formula	symmetry	case	theory	remark	result	lab value
monoclinic RuPdGe₂	P2₁	-	PET-OMat-S (machine-learned potential)	-	heat of formation -0.3 eV/atom	-
tetragonal LuTaO₄ (lutetium tantalate)	P4̄m2	-	MACE-MPA-0 (machine-learned potential)	-	cell volume per atom 11 Å^3/atom	LuTaO4 (P2/c): volume 11.92 Å³/atom (diffraction)
trigonal CdZnS₂	P3m1	+1.5% equibiaxial strain in (112̄0)	PBEsol+D3	-	theoretical lowest direct bandgap 1.125 eV	-
rhombohedral Hg₂BiCl	R3m	at 1.5 GPa	PET-OMat-S (machine-learned potential)	-	cell volume per atom 36 Å^3/atom	-
trigonal CdZn₂SSe₂	P3m1	-	PET-OMat-S (machine-learned potential)	-	cell volume per atom 24 Å^3/atom	-
CsSbP2O8	P-3	+0.8% uniaxial strain along [0001]	GGA-PBEsol	-	theoretical lowest direct bandgap 3.302 eV	-
tetragonal Ba₂PbHf₃O₉	P4/mmm	at 5 GPa	r²SCAN	-	a-axis lattice constant 4.113 Å; c lattice constant 12.33 Å; ρ 9.243 g/cc; nearest-neighbor distance averaged over all atoms 2.222 Å	-
TlBr	F-43m	-	GGA-PBE	-	cell volume per atom 53 Å^3/atom	TlBr (Pm-3m): volume 31.52 Å³/atom (diffraction)
tetragonal CoRuGeSi	P4mm	-	MS2	-	density of states within about 0.2 eV of the Fermi energy 0.503 states/eV per atom; average Fermi velocity 2.957 10⁵ m/s	-
B-Nb2O5	C2/c	+0.8% uniaxial strain along [010]	GGA-PBEsol	-	cell volume per atom 12 Å^3/atom	unstrained Nb2O5 (C2/c): volume 11.91 Å³/atom (diffraction)
In8P3As5	Pm	-	r²SCAN	-	cell volume per atom 27 Å^3/atom	-
monoclinic Fe₂Co₂Pd₃Ni	P2/m	+1.6% equibiaxial strain in (001)	WC	-	density of states within about 0.2 eV of the Fermi energy 0.950 states/eV per atom; spin polarisation in the vicinity of the Fermi level -69.27 %; largest atomic spin magnetic moment 2.997 μB	-
trigonal CaMg₂Bi₂	P3̄m1	-0.5% equibiaxial strain in (0001)	r²SCAN	-	lowest optical-branch frequency at the BZ center (negative for an imaginary mode) 58.98 cm-1	-
cubic Au₃Pb	Fm3̄m	-	r²SCAN	-	a-axis lattice constant 6.888 Å; ρ 16.22 g/cc; nearest-neighbor distance averaged over all atoms 2.983 Å	-
α-sodium manganese dioxide	C2/m	-	GGA-PBEsol	not the ground state	cell volume per atom 11 Å^3/atom	volume 10.70 Å³/atom (diffraction)
monoclinic IrCoNi₂Si₄	Pm	biaxially strained by +2.4% in the (001) plane, cell otherwise fixed	PET-OMat-S (machine-learned potential)	-	strain energy 17.95 meV/atom; mean in-plane stress (negative in compression) 8.894 GPa	-